Benchmark for CsDyS2 (R-3m)

Lattice constant c
- calculated, GGA-PBEsol: 23.75 Å
- measured: 24.008 Å

Lattice constant a
- calculated, GGA-PBEsol: 4.035 Å
- measured: 4.058 Å